Simulation summary

Task: estimate the r2SCANh result for wurtzite-derived Mg$_{2}$N$_{3}$P.
Answer: calculated band gap 5.08 eV
Measurements on Mg2N3P (Cmc21) find a band gap of 5.3 eV (powder, N K-edge X-ray emission and absorption spectroscopy).